Calculated properties

Within DFT-PBEsol, PdTe2 in P-3m1 (remark: without LO-TO splitting) is found to have a highest Γ-point phonon frequency of 185 cm⁻¹.

B2 RuGa in Pm-3m was studied in DFT-PBEsol, where its density of states N(E) averaged over approximately EF ± 0.2 eV equals 0.888 states/eV per atom, its average Fermi velocity equals 4.823 10⁵ m/s, its Drude plasma energy ħω_p averaged over directions equals 7.538 eV and its ⟨ρλ⟩ (orientational average) equals 5.700 10⁻¹⁶ Ω m².

L1₂-ordered AgPd₃ was studied in PET-OMAD-S (machine-learned potential), where its bulk modulus equals 158 GPa.

rhombohedral Ag-Au-Sn compound AgAuSn in R3m (on the lattice of AgInSn) was studied in r2SCAN+SOC, where its density of states N(E) averaged over approximately EF ± 0.2 eV equals 0.319 states/eV per atom and its average Fermi velocity equals 8.201 10⁵ m/s.

Within PET-OMAD-S (machine-learned potential), trigonal magnesium zinc oxide MgZnO₂ in P3m1 is found to have a volume of 11.9 Å³/atom.

Within DFT-r2SCAN, cubic perovskite CsHgF₃ (remark: doubtful) is found to have a directionally averaged hole effective mass (harmonic mean) of 0.861 m₀.

trigonal indium aluminum nitride InAlN₂ in P3m1 was studied in PBEsol on HSE06 bands with spin–orbit coupling, where its directionally averaged electron mobility at 300 K equals 910.4 cm²/Vs, its μe in the basal plane at 300 K equals 874.3 cm²/Vs, its mobility of electrons parallel to the c axis at T = 300 K equals 982.7 cm²/Vs, its electron mobility μn (avg. in strained plane, T = 300 K) equals 928.5 cm²/Vs, its μe at 300 K (⊥ strained plane) equals 874.3 cm²/Vs and its μp at 300 K (isotropic average) equals 34.55 cm²/Vs.

tetragonal LuNiBC in P4/nmm was studied in DFT-r2SCAN, where its volume equals 11.3 Å³/atom.

Within DFT-PBEsol, cubic Si₃NbN₄ in Pm-3m is found to have a density of states N(E) averaged over approximately EF ± 0.2 eV of 0.424 states/eV per atom, a Hill-averaged shear modulus GH of 75.12 GPa, a Young's modulus (Voigt–Reuss–Hill average) of 200.9 GPa, a C11 of 364.9 GPa, a C12 of 126.7 GPa and a C44 of 54.69 GPa.

Within DFT-r2SCAN, tetragonal Ta-Mo compound TaMo₂ in I4/mmm is found to have a volume of 16.3 Å³/atom.

Within DFT-PBEsol, AlB3N4 in P-43m is found to have an average κL at 300 K of 138.9 W m-1 K-1 and a mean phonon thermal conductivity κph at 300 K, excluding phonon-isotope scattering of 146.6 W m-1 K-1.

Within DFT-PBEsol, zinc-blende ZnS in F-43m is found to have a Poisson's ratio (Hill) of 0.308, a speed of sound (longitudinal, polycrystalline) of 5.472 km/s, a shear sound speed (polycrystalline) of 2.883 km/s and a Debye temperature derived from elastic moduli of 358.1 K. When ZnS (F-43m) is measured, the Poisson's ratio is 0.28 (multispectral grade), the longitudinal speed of sound is 5.38 km/s (sphalerite), the transverse speed of sound is 2.56 km/s (sphalerite) and the Debye temperature is 339 K (calorimetric, low-temperature heat capacity).

Within TPSS, hexagonal zirconium indium nitride Zr₂InN in P6₃/mmc is found to have a density of states N(E) averaged over approximately EF ± 0.2 eV of 0.413 states/eV per atom.

Within DFT-PBEsol, rhombohedral B₂AsSb in R3m (at 2 GPa) is found to have a lowest optical-branch frequency at the BZ center (negative for an imaginary mode) of 109.4 cm⁻¹, an average κL at 300 K of 306.3 W m-1 K-1, a lattice thermal conductivity κ⊥ (normal to c) at 300 K of 357.7 W m-1 K-1, a c-axis phonon thermal conductivity κph at T = 300 K of 203.3 W m-1 K-1 and a mean phonon thermal conductivity κph at 300 K, excluding phonon-isotope scattering of 381.0 W m-1 K-1.

2H-SiC in P63mc was studied in DFT-PBEsol, where its C33 equals 546.0 GPa, its C44 equals 150.1 GPa, its Poisson's ratio (Hill) equals 0.175, its Vickers hardness HV from an empirical formula equals 27.89 GPa, its speed of sound (longitudinal, polycrystalline) equals 12.07 km/s and its shear sound speed (polycrystalline) equals 7.573 km/s. Experiment gives SiC (phase not stated) a Knoop hardness of 2480 kgf/mm² (100 g load), a longitudinal speed of sound of 11800 m/s, or 11.8 km/s (ceramic, 1.8% porosity) and a transverse speed of sound of 7750 m/s (ceramic, ultrasonic pulse-echo). Experiment gives SiC (α, P63mc) a Poisson's ratio of 0.14.

Within GFN1-xTB (tight binding), GeSiC2 in R3m (+0.8% biaxial strain in the (0001) plane) is found to have a volume of 12.4 Å³/atom.

Within DFT-PBEsol, orthorhombic gallium aluminum arsenide GaAl₂As₃ in Imm2 (remark: without LO-TO splitting) is found to have a highest Γ-point phonon frequency of 356 cm⁻¹.

hcp Ag (+1% uniaxial strain along [1-100]) was studied in EAM (force field), where its volume equals 17.2 Å³/atom. Experimentally, unstrained Ag (P63/mmc) has a volume of 17.81 Å³/atom (diffraction).

tetragonal scandium indium aluminum nitride ScInAl₂N₄ in P4mm was studied in PBE0, where its calculated minimum direct band gap equals 2.614 eV.

Within DFT-PBEsol, trigonal Ti-Ru-Os compound Ti₃RuOs₂ in P-3m1 is found to have a ρ of 12.13 g cm⁻³, a nearest-neighbor distance averaged over all atoms of 2.643 angstrom, a lattice parameter a of 4.320 angstrom, a c lattice constant of 5.296 angstrom, an average distance from Os to its 8 nearest neighbors of 2.647 angstrom and an average distance from Ru to its 8 nearest neighbors of 2.646 angstrom.

Within PET-MAD-S 1.6 (machine-learned potential), tetragonal B₃N₂As in I-4m2 (-1.6% biaxial strain in the (001) plane) is found to have a volume of 7.9 Å³/atom.

tetragonal scandium gallium aluminum nitride ScGaAl₂N₄ in P-42m was studied in DFT-HSE06, where its calculated minimum direct band gap equals 4.747 eV.

Within PBEsol+D3, fluorite CdF₂ in Fm-3m is found to have a lowest optical-branch frequency at the BZ center (negative for an imaginary mode) of 222.9 cm⁻¹.

trigonal HgZn₂Se₂Te in P3m1 was studied in PBE0, where its calculated energy band gap equals 1.63 eV.

Within DFT-r2SCAN, face-centered cubic Au (-1% biaxial strain in the (001) plane) is found to have a room-temperature resistivity of 2.8 μΩ·cm. As measured, unstrained Au (Fm-3m) has a resistivity of 2.4 μΩ cm (bulk value).

tetragonal Ga₂SbP₃ in I-4m2 was studied in PET-OMat-S (machine-learned potential), where its volume equals 23.9 Å³/atom.

rhombohedral beryllium zinc sulfide BeZnS₂ in R3m (+1.5% uniaxial strain along [0001]) was studied in HSE06@PBE, where its calculated energy band gap equals 3.84 eV.

Within r2SCAN+rVV10, B2 NiAl in Pm-3m is found to have a volume of 11.6 Å³/atom. When it is measured, the volume is 11.96 Å³/atom (diffraction).

tetragonal Nb₂Fe₂SbAs in P-4m2 was studied in DFT (LDA), where its directionally averaged hole effective mass (harmonic mean) equals 0.983 m₀ and its mixing enthalpy with respect to F-43m NbFeSb and F-43m NbFeAs equals 33.86 meV per atom.

Within DFT-r2SCAN, cubic Li-Ga compound LiGa₂ in Fm-3m (on the lattice of AuGa2) is found to have a density of states N(E) averaged over approximately EF ± 0.2 eV of 0.386 states/eV per atom, an average Fermi velocity of 11.99 10⁵ m/s, a C11 of 24.86 GPa, a C12 of 24.63 GPa, a C44 of -3.24 GPa and a Drude plasma energy ħω_p averaged over directions of 9.102 eV.

CoCuAg2 in Fm-3m was studied in EAM (force field), where its C11 equals 106.5 GPa, its C12 equals 124.9 GPa and its C44 equals 67.60 GPa.

anti-CdI2-type Ta₂C (+3% uniaxial strain along [0001], other dimensions held) was studied in DFT-PBEsol, where its nearest-neighbor distance averaged over all atoms equals 2.192 angstrom, its shortest bond length from Ta to its first coordination sphere equals 2.192 angstrom and its longest center-to-vertex distance in the Ta coordination polyhedron equals 2.192 angstrom.